Q: What does HSE06+D3(BJ) give for HfPtS3Se (space group P3m1)?
A: The mean atomic volume is 20.1 Å3/atom.

Task: estimate the rev-vdW-DF2 result for AlAgSeS (space group Cc).
Answer: mean atomic volume 23.0 Å3/atom

Task: estimate the PBEsol result for CuFeN (space group P4/nmm) (at 12 GPa).
Answer: mean atomic volume 8.9 Å3/atom

Task: estimate the rVV10 result for Hg₃BeS₄ (space group I4̄2m).
Answer: mean atomic volume 23.2 Å3/atom

Q: What does r²SCAN give for Zr5TiSi4 (space group P4/m)?
A: The mean atomic volume is 18.2 Å3/atom.

Q: What does AM05 give for ordered Sc₀.₅Al₀.₅N (space group P4̄m2) (+1% biaxial strain in the (110) plane)?
A: The mean atomic volume is 12.4 Å3/atom.

Task: estimate the r²SCAN result for TaP₂ (space group Immm).
Answer: mean atomic volume 16.1 Å3/atom

Q: What does r²SCAN give for WNbTaC₂ (space group P2/m)?
A: The mean atomic volume is 12.4 Å3/atom.

Q: What does MS-B86bl give for Ga₂ZnSTe₃ (space group P1)?
A: The mean atomic volume is 28.9 Å3/atom.

Task: estimate the vdW-DF-cx result for Bi₄YLa₃ (space group Cmmm).
Answer: mean atomic volume 34.3 Å3/atom

Q: What does MACE-MPA-0 (machine-learned potential) give for Ir₂Nb₂Ca (space group I4/mmm)?
A: The mean atomic volume is 20.7 Å3/atom.

Q: What does PBEsol give for ordered TaZr₀.₅Ti₀.₅Si (space group C2/m)?
A: The mean atomic volume is 16.2 Å3/atom.

Task: estimate the PBE0 result for B5P2AsBi2 (space group C2).
Answer: mean atomic volume 14.9 Å3/atom

Q: What does PBEsol+D3(BJ) give for SnHgK₂Se₄ (space group I4̄2m) (+3% biaxial strain in the (001) plane)?
A: The mean atomic volume is 27.1 Å3/atom.
Measurements on unstrained SnHgK2Se4 (I-42m) find a volume of 28.27 Å³/atom (diffraction).

Task: estimate the r²SCAN result for RuNb₄ (space group R3̄m).
Answer: mean atomic volume 17.0 Å3/atom

Task: estimate the LDA result for BSe (space group R3̄m) (remark: doubtful: the cell may not be fully relaxed).
Answer: mean atomic volume 15.6 Å3/atom

Task: estimate the r²SCAN result for AlCa₂F₈ (space group C2/m).
Answer: mean atomic volume 12.6 Å3/atom

Q: What does PBEsol give for MgHg4Se4Te (space group I-4m2) (+1.2% biaxial strain in the (001) plane)?
A: The mean atomic volume is 29.5 Å3/atom.

Q: What does PBEsol give for ZnAu₂LaSi₂ (space group P3̄m1)?
A: The mean atomic volume is 18.6 Å3/atom.

Q: What does HSE06 give for Cd3In2GaP3Se3 (space group Cm)?
A: The mean atomic volume is 26.1 Å3/atom.

Q: What does LDA give for ordered In₀.₅Ga₀.₅As (space group Cm)?
A: The mean atomic volume is 24.8 Å3/atom.

Q: What does PET-MAD-S 1.6 (machine-learned potential) give for ZnAgYLa (space group P4mm)?
A: The mean atomic volume is 25.0 Å3/atom.

Task: estimate the PET-OMat-S (machine-learned potential) result for ordered Mg₀.₅Cd₀.₅GeAs₂ (space group I4̄) (-1% uniaxial strain along [100]).
Answer: mean atomic volume 25.9 Å3/atom

Task: estimate the PBEsol result for TaHf₂YO₈ (space group I4̄m2).
Answer: mean atomic volume 13.4 Å3/atom

Q: What does AM05 give for Ti2NbPd (space group Fm-3m)?
A: The mean atomic volume is 15.6 Å3/atom.

Q: What does r²SCAN give for Pd₂ZrSr (space group P4/mmm)?
A: The mean atomic volume is 22.1 Å3/atom.

Task: estimate the BLYP result for Ta₂O₅ (space group C2/m).
Answer: mean atomic volume 18.7 Å3/atom
In experiments on Ta2O5 (Pmmm), the volume is 12.73 Å³/atom (diffraction).

Task: estimate the r²SCAN result for ordered LiTlS₀.₅Te₁.₅ (space group C2).
Answer: mean atomic volume 31.4 Å3/atom

Task: estimate the r²SCAN+D3(BJ)-ATM result for ordered In₀.₅Ga₀.₅BN₂ (space group Amm2) (+2.4% uniaxial strain along [010]).
Answer: mean atomic volume 9.3 Å3/atom

Task: estimate the rVV10 result for PtSn₃S₄Se₄ (space group P3m1).
Answer: mean atomic volume 23.9 Å3/atom

Task: estimate the PBEsol result for InBa₂O₃F (space group P4/nmm).
Answer: mean atomic volume 17.0 Å3/atom

Task: estimate the HSE06 result for Zn₂GeO₄ (space group Cmmm).
Answer: mean atomic volume 10.4 Å3/atom
As measured, Zn2GeO4 (R-3) has a volume of 13.41 Å³/atom (diffraction).